DFT results

rVV10 predicts that Cs2HgSe2 (Pbam) has a formation energy per atom of -0.89 eV atom⁻¹.
B3LYP gives Bi6Cu3S10I (Pnma) (single point on the r2SCAN geometry) a calculated smallest valence-to-conduction band separation at the same k-point of 1.75 eV.
HSE06+D3 gives sodium lutetium sulfide (R-3m) a calculated smallest valence-to-conduction band separation at the same k-point of 4.24 eV.
BEEF-vdW gives rhombohedral cesium germanium trichloride a volume per atom of 35.5 Å3/atom.
revPBE+D3 gives DyNiSb (F-43m) a volume per atom of 20.2 Å3/atom. In the lab, it shows a volume of 20.92 Å³/atom (diffraction).
revPBE+D3 predicts that Ba3Zr2S7 (P42/mnm) has a lattice constant a of 7.060 Å and a c-axis lattice parameter of 25.124 Å. Experiment gives it a = 7.071, c = 25.418 Å (n=2 Ruddlesden-Popper, tetragonal, single crystal, 100 K, single-crystal X-ray diffraction).
r²SCAN predicts that cubic silicon hexaboride has a lattice constant a of 4.128 Å. Experiment gives it a = 4.13 Å (diffraction).
optB88-vdW predicts that LaCoGe3 (I4mm) has a formation energy per atom of -0.61 eV atom⁻¹.